Experimentally, TiCo2Sn (Fm-3m) has a volume of 13.96 Å³/atom (diffraction). According to GGA-PBEsol, L21 TiCo₂Sn has a volume of 13.5 A^3/atom.

According to SevenNet-0+D3(BJ) (machine-learned potential), BeZn₃Te₄ [P4̄3m, cubic] has a volume of 26.5 A^3/atom.

According to MACE-MPA-0 (machine-learned potential), Li₂GeMoN₄ [I4̄, tetragonal] has a volume of 12.4 A^3/atom.

At the r²SCAN level, MgY₂ScAs [P4/mmm, tetragonal] shows a volume of 30.0 A^3/atom.

According to PET-OMAD-S (machine-learned potential), AgCd2GaTe4 [I-42m] (-0.5% biaxial strain in the (001) plane) has a volume of 32.0 A^3/atom.

At the rMS-RPBEl level, LiLa₂CuO₂Te₂ [P4̄m2, tetragonal] shows a volume of 21.1 A^3/atom.

According to SevenNet-0+D3(BJ) (machine-learned potential), Ba₂Sr₂P₂O [I4/mmm, tetragonal] ((001) biaxial strain, ε = -1%) has a volume of 27.4 A^3/atom.

At the GGA-PBEsol level, SrAlInSnO₆ [R3, rhombohedral] shows a volume of 14.4 A^3/atom.